Computed values

Compound, Symmetry, Case, Method, Remark, Cell volume per atom [Å^3/atom], measured
monoclinic SbTeSe3, P2_1/m, at 3 GPa, PET-OMat-S (machine-learned potential), doubtful: the cell's symmetry or starting geometry may have kept it from a lower structure, 27.8, -
Ta7Co6 mu phase, -, "(0001) biaxial strain, ε = -1%", SevenNet-l3i5 (machine-learned potential), -, 14.3, -
cubic perovskite LaAlO3, -, -, SevenNet-0 (machine-learned potential), -, 11.1, volume 11.11 Å³/atom (diffraction)
cubic ScPdNiGa, F-43m, -, DFT-PBEsol, -, 14.5, -